Q: What does DFT-r2SCAN give for alpha-rhenium(IV) oxide?
A: The average volume per atom is 10.8 Å³/atom.
Experimentally, ReO2 (Pbcn) has a volume of 10.41 Å³/atom (diffraction).

Q: What does DFT-r2SCAN give for body-centered cubic trisilver phosphate?
A: The average volume per atom is 13.6 Å³/atom.
In experiments on Ag3PO4 (P-43n), the volume is 13.68 Å³/atom (diffraction).

Q: What does DFT-r2SCAN give for LaEu₂P₂ (space group P-3m1, no. 164)?
A: The average volume per atom is 31.7 Å³/atom.

Q: What does DFT-r2SCAN give for UPtB4 (space group Cmmm)?
A: The average volume per atom is 10.7 Å³/atom.

Q: What does DFT-r2SCAN give for Lu2Mn3Ni14 (space group R-3m)?
A: The average volume per atom is 12.6 Å³/atom.

Task: estimate the DFT-r2SCAN result for Cs₃Au₃P₂ (space group R-3m, no. 166).
Answer: average volume per atom 32.7 Å³/atom

Q: What does r2SCAN+D3 give for RbH₃S₂ (space group Cmc2₁, no. 36)?
A: The average volume per atom is 19.8 Å³/atom.

Q: What does DFT-PBE give for CsLaAlAsTe2 (space group Cmcm)?
A: The average volume per atom is 37.2 Å³/atom.

Task: estimate the DFT-r2SCAN result for FeNbO4 (space group I41md).
Answer: average volume per atom 11.1 Å³/atom
When FeNbO4 (P2/c) is measured, the volume is 10.82 Å³/atom (diffraction).

Task: estimate the DFT-r2SCAN result for RbOH (space group P212121).
Answer: average volume per atom 15.8 Å³/atom

Task: estimate the r2SCAN+D4 result for GeCl4 (space group P21/c).
Answer: average volume per atom 29.3 Å³/atom
As measured, it has a volume of 29.76 Å³/atom (193 K, diffraction).

Q: What does r2SCAN+U+rVV10 give for MnRuBr5 (space group C2)?
A: The average volume per atom is 28.0 Å³/atom.

Q: What does DFT-PBE give for HoPtSi (space group Pnma, no. 62)?
A: The average volume per atom is 18.6 Å³/atom.

Task: estimate the DFT-r2SCAN result for Zr₃Pt₄Sb₄ (space group P-43m, no. 215).
Answer: average volume per atom 23.3 Å³/atom

Q: What does r2SCAN+rVV10 give for NiRuTaTe₂ (space group P1, no. 1)?
A: The average volume per atom is 20.4 Å³/atom.

Task: estimate the r2SCAN+rVV10 result for antifluorite dimagnesium stannide.
Answer: average volume per atom 25.5 Å³/atom
Experimentally, it has a volume of 25.80 Å³/atom (diffraction).

Q: What does r2SCAN+U give for CoGeF₈ (space group P2₁/c, no. 14)?
A: The average volume per atom is 12.2 Å³/atom.

Task: estimate the DFT-r2SCAN result for CaMg5N4 (space group R3m).
Answer: average volume per atom 12.9 Å³/atom

Q: What does DFT-PBE give for BaBe₂SbAs (space group P4/mmm, no. 123)?
A: The average volume per atom is 22.1 Å³/atom.

Q: What does DFT-r2SCAN give for β-tridymite silicon(IV) oxide?
A: The average volume per atom is 16.9 Å³/atom.
As measured, it has a volume of 15.23 Å³/atom (diffraction).

Task: estimate the r2SCAN+rVV10 result for Tl2PtS2 (space group Immm).
Answer: average volume per atom 23.9 Å³/atom

Q: What does DFT-r2SCAN give for MnPdHg₈ (space group Pm, no. 6)?
A: The average volume per atom is 23.7 Å³/atom.

Task: estimate the r2SCAN+rVV10 result for K₃FeO₃ (space group C2/m, no. 12).
Answer: average volume per atom 17.4 Å³/atom
Experimentally, it has a volume of 18.04 Å³/atom (diffraction).

Task: estimate the r2SCAN+rVV10 result for RhSCl (space group R3m, no. 160).
Answer: average volume per atom 19.2 Å³/atom

Q: What does DFT-r2SCAN give for rubidium indium selenide (space group I4/mcm, no. 140)?
A: The average volume per atom is 30.9 Å³/atom.
Experimentally, RbInSe2 (C2/c) has a volume of 32.77 Å³/atom (diffraction).

Task: estimate the DFT-r2SCAN result for Ni₃Pd₃SiAs₂ (space group P-62m, no. 189).
Answer: average volume per atom 13.4 Å³/atom

Q: What does r2SCANh give for germanium disulphide (space group I-42d, no. 122)?
A: The average volume per atom is 24.1 Å³/atom.
Experiment gives it a volume of 22.88 Å³/atom (diffraction).

Q: What does DFT-r2SCAN give for lithium fluorosulfate (space group P1, no. 1)?
A: The average volume per atom is 16.7 Å³/atom.
As measured, LiSO3F (C2/m) has a volume of 13.50 Å³/atom (diffraction).

Q: What does r2SCAN+U give for KCr2F6 (space group P21/c)?
A: The average volume per atom is 14.0 Å³/atom.

Q: What does DFT-PBE give for Ta₆Ni₅B₄ (space group Immm, no. 71)?
A: The average volume per atom is 12.1 Å³/atom.

Q: What does PBE0 give for NbCoGe (space group F-43m)?
A: The average volume per atom is 14.9 Å³/atom.

Task: estimate the DFT-HSE06 result for BeBrF (space group P212121).
Answer: average volume per atom 19.4 Å³/atom